First-principles data

Crystal, Space group, System, Method, Remark, Result, lab value
Ga5Al3P8, Amm2, -3% uniaxial strain along [001], SOGGA, -, average volume per atom 19.8 Å³/atom, -
Bi2O2Se, I4/mmm, -, PBEsol, -, calculated density 9.632 g/cm^3; average nearest-neighbor distance 2.504 Å; a-axis lattice constant 3.874 Å; c-axis lattice parameter 12.15 Å; average of the 20 shortest interatomic distances from the Se site 3.521 Å, "a = 3.89 Å (body-centred tetragonal layered, X-ray diffraction)"
GeBiSbTe4, -, sheet, sX-LDA, doubtful, conduction band minimum below the vacuum level 5.23 eV, -
MgMn4S4Te, #119, -, MACE-MPA-0 (machine-learned potential), -, C44 17.50 GPa; polycrystalline Poisson's ratio ν (Hill average) 0.368; polycrystalline P-wave velocity 4.197 km/s; vt (polycrystal) 1.916 km/s; Debye temperature ΘD from the average sound velocity 221.4 K, -
Sc2CrCu9, #123, using the Sc2CrNi9 cell parameters, r2SCAN, -, DOS within ~0.4 eV of EF 0.530 states/eV per atom; DOS spin polarization near EF -3.22 %; largest atomic spin magnetic moment 3.426 μ_B, -
Ca6AlSnO2, #225, biaxially strained by +3% in the (001) plane, vdW-DF, -, calculated energy gap 0.00 eV, -
SNF, #114, -, r2SCAN+D3(BJ), -, median ħω of optical transitions 8.836 eV, -
Hf4MgC2As, #187, [0001] axis strained uniaxially by +0.8%, TASK, -, DOS within ~0.2 eV of EF 0.441 states/eV per atom, -